Formula, Symmetry, Case, Functional, Remark, Result, experiment
Ga2TeSe, P3m1, "atomically thin sheet, 3L", PBE0@PBE, -, calculated Eg (direct) 1.929 eV, "GaTe0.5Se0.5 (alloy, monoclinic, C2/m): band gap 1.8 eV (nanostructure, photoluminescence)"
Al6AsSb5, C2, -, PET-MAD-S 1.6 (machine-learned potential), -, Debye temperature from elastic constants 288.6 K, -
In4Ca2O7N, P1, two solute atoms far from each other, SOGGA11, -, total magnetization of the cell 2 μB; maximum local spin moment 0.471 μB, -
W5Ta2Ti, I4/mmm, "neutral W vacancy (next to 8 W), 32 atoms per supercell, pure elements as reference", HSE06 hybrid DFT, doubtful: it includes the strain energy of another functional's geometry, E_form 5.5 eV, -
AuLaBa2, P4mm, "Cd substituting for Au, 1 in every 8 substituted", r2SCAN meta-GGA, -, lattice parameter a 4.000 Å; cell length c 10.81 Å; average bond length at the dopant site (12 nearest neighbors) 3.610 Å; ΔV/V (per-atom volumes) 0.968 %, -
GaAl5P4As2, P3m1, -, DFT (PBEsol), -, E_f -0.5 eV/atom, -
Zn3HgCd2Se6, Cm, -, HSEsol, -, calculated largest eigenvalue gap in the neighborhood of the Fermi level 1.419 eV; calculated energy of the lowest unoccupied state relative to the highest occupied state 1.419 eV, -
Pb7S5Se2, P-1, -, r2SCAN meta-GGA, -, lattice parameter a 4.267 Å; b 9.537 Å; cell length c 10.45 Å, -
CoSc2Mg, P4/mmm, "Zr substituting for Sc, 1 in every 16 substituted", r2SCAN meta-GGA, "doubtful: the average over energy may be far from the value at the Fermi level itself, and can even change the other way", density of electronic states g(E) within roughly 0.4 eV on either side of the Fermi level 0.475 states/eV per atom; spin polarization near EF 31.87 %, -
Ni5GeAs, P4/mmm, "neutral Ge vacancy, 28 atoms per supercell, pure elements as reference", MACE-MPA-0 (machine-learned potential), -, E_form 3.1 eV, -
Sc3SiTe2, C2/m, "P substituting for Te (site 2 of 3), 1 in every 12 substituted", DFT (PBEsol), -, energy of substitution -0.2 eV, -
Ga2InAlAs4, P-42m, -, r2SCAN meta-GGA, -, frequency of the highest optical mode at Γ in the computed cell 352.2 1/cm; mixing energy relative to AlGa3As4 and AlIn3As4 in the P-43m structure 14.52 meV atom⁻¹, -
Hf2Te, C2/m, "(100)-oriented surface, 22.6 Å slab", HSE06 hybrid DFT, -, electron work function 4.0 eV, -
Ni6ZnAl8, R-3, -, optB86b-vdW, -, density of electronic states g(E) within roughly 0.4 eV on either side of the Fermi level 0.321 states/eV per atom, -
Zn5AgPt4, P4/mmm, "(101)-oriented surface, 8.4 Å slab", HSE06 hybrid DFT, -, calculated band gap 0.0 eV, -
AlBi2ScO6, P2_1/c, "Si substituting for Bi, 1 in every 8 substituted", r²SCAN+rVV10, -, total magnetization of the cell 1 μB, -
Ga3In3PAs5, Pm, "Sn substituting for In (next to 2 As and 2 P), 1 in every 6 substituted", PET-OMat-S (machine-learned potential), -, energy of substitution 0.6 eV, -
WN2, P6_422, "(10-11)-oriented surface, 7.9 Å slab", r2SCAN meta-GGA, -, mean distance to the closest neighbouring atom 1.769 Å; separation of the film's two opposite outermost atomic planes 7.005 Å; separation of the closest pair of atoms 1.698 Å, -
Zr3O, R-3c, "W substituting for Zr, 16.7% W substitution", SCAN, -, density of electronic states g(E) within roughly 0.4 eV on either side of the Fermi level 0.649 states/eV per atom, -
Sn2Cu, Fm-3m, "(111)-oriented surface, 18.5 Å slab", r2SCAN meta-GGA, -, electron work function 4.3 eV, -
Nb4InSiC2, P-6m2, "neutral Si vacancy, 32-atom cell, from the pure elements", r2SCAN meta-GGA, -, E_form 1.8 eV, -
Cs2Sb2Al2O7, P-3m1, -, PET-OMat-S (machine-learned potential), -, cell volume per atom 21 Å3/atom, -
InZr3Hf3, P6_3/m, "neutral interstitial B, 28-site supercell", DFT (PBEsol), -, density of electronic states g(E) within roughly 0.4 eV on either side of the Fermi level 0.968 states/eV per atom, -
HfRhAs, -, "(10-10) film, about 11 Å thick (on the ordered crystal's own axes), with Ti for the outermost Hf", HSE06 hybrid DFT, -, electron work function 3.7 eV, -